First-principles data

Q: What does PET-MAD-S 1.6 (machine-learned potential) give for Nb6IrSn (#200) (remark: without LO-TO splitting)?
A: The highest zone-center phonon frequency is 242 cm-1.

Task: estimate the DFT (PBEsol) result for In3AlPAs3 (#160) (+1.5% [1-100] uniaxial strain) (remark: without LO-TO splitting).
Answer: highest zone-center phonon frequency 354 cm-1

Q: What does HSE06 hybrid DFT give for GaAlS2Se (Cm) (+1% biaxial strain in the (100) plane) (remark: without LO-TO splitting)?
A: The highest zone-center phonon frequency is 498 cm-1.

Q: What does PET-OMAD-S+D3(BJ) (machine-learned potential) give for cubic perovskite RbMgCl3 ((110) plane strained biaxially by +0.5%) (remark: without LO-TO splitting)?
A: The highest zone-center phonon frequency is 307 cm-1.

Q: What does rVV10 give for VNbO5 (P4/nmm) (remark: without LO-TO splitting)?
A: The highest zone-center phonon frequency is 902 cm-1.

Q: What does HSE06 hybrid DFT give for Na2CaHfTe4 (P2/m) (-2.4% biaxial strain in the (001) plane, other dimensions held) (remark: without LO-TO splitting)?
A: The highest zone-center phonon frequency is 223 cm-1.

Q: What does r2SCAN meta-GGA give for Mg2GeO4 (Fd-3m) (-1.5% uniaxial strain along [001]) (remark: without LO-TO splitting)?
A: The highest zone-center phonon frequency is 777 cm-1.
As measured, unstrained Mg2GeO4 (Fd-3m) has a highest zone-centre phonon of 777 cm⁻¹ (powder, Raman).

Q: What does PET-OMat-S (machine-learned potential) give for RuAl7 (#69) (remark: without LO-TO splitting)?
A: The highest zone-center phonon frequency is 353 cm-1.